1. tetragonal TaI$_{4}$Br (space group P4/n, No. 85): r2SCAN+D4 total magnetic moment per atom 0.0 μ_B/atom
2. orthorhombic ordered In$_{0.5}$Al$_{0.5}$P (space group Pna2$_{1}$, No. 33): HSE06 with spin-orbit coupling HSE06 band-gap energy (SOC included) 2.50 eV, energy separation between the VBM and the split-off band in HSE06 0.087 eV, spin splitting at the top of the valence band with the HSE06 hybrid functional 0.000 meV, Rashba parameter at the valence band maximum (HSE06) 0.01 eV Å, HSE06 spin splitting at the conduction band minimum 4 meV, HSE06 VBM valley splitting 0.000 meV; vs experimental value: In0.5Al0.5P (alloy, F-43m): smallest direct gap 2.69 eV (film, 5 K)
3. monoclinic Mn$_{5}$O$_{2}$(BO$_{3}$)$_{2}$ (space group C2, No. 5): r2SCAN+U largest local moment 4.10 Bohr magnetons, spontaneous magnetization 0.00 T, energy change from FM to the most stable non-FM ordering -74 meV per magnetic atom
4. hexagonal ScAuSi (space group P$\bar{6}$m2, No. 187): DFT (PBE) mass density 8.34 g/cm^3, ΔE vs. competing phases -65 meV/atom, atomization energy per atom 4.67 eV/atom, density of states at the Fermi level 0.21 per eV per atom
5. rhombohedral RaThF$_{6}$ (space group R$\bar{3}$, No. 148): r2SCAN+rVV10 mean atomic volume 16 A^3/atom
6. tetragonal La$_{5}$SbSe$_{4}$ (space group I4/mmm, No. 139): r2SCAN+rVV10 heat of formation -2.1 eV/atom
7. rhombohedral CsPbF$_{3}$: DFT (PBE) heat of formation -2.5 eV/atom
8. rhombohedral GdYZr$_{3}$N$_{5}$ (space group R3m, No. 160): DFT (r2SCAN) (remark: the magnetic order is undecided) total magnetic moment per atom 0.7 μ_B/atom
9. Au2AgIn (space group Pmmn): DFT (r2SCAN) total magnetic moment per atom 0.0 μ_B/atom
10. orthorhombic SiP2 (space group Pnma): r2SCAN+rVV10 mean atomic volume 21 A^3/atom; vs experimental value: SiP2 (Pa-3): volume 15.28 Å³/atom (diffraction)
11. orthorhombic PSI$_{2}$Br (space group Pnma, No. 62): r2SCAN+D4 heat of formation -0.2 eV/atom
12. fergusonite LuTaO$_{4}$ (space group C2/c, No. 15): DFT (r2SCAN) mass density 9.82 g/cm^3, atomization energy per atom 7.46 eV/atom; vs experimental value: LuTaO4 (phase not stated): density 9.75 g/cm³
13. orthorhombic TiRh (space group Cmmm, No. 65): DFT (r2SCAN) mass density 8.49 g/cm^3, atomization energy per atom 5.88 eV/atom, density of states at the Fermi level 0.84 per eV per atom; vs experimental value: TiRh (phase not stated): density 8.31 g/cm³
14. rhombohedral FeNiSi$_{4}$ (space group R$\bar{3}$m, No. 166), without spin polarization: DFT (PBE) incompressibility 168 GPa
15. monoclinic La$_{2}$YTiO$_{6}$ (space group P2$_{1}$/c, No. 14): DFT (r2SCAN) total magnetic moment per atom 0.1 μ_B/atom
16. orthorhombic BeB$_{4}$ (space group Cmc2$_{1}$, No. 36): DFT (PBE) incompressibility 221 GPa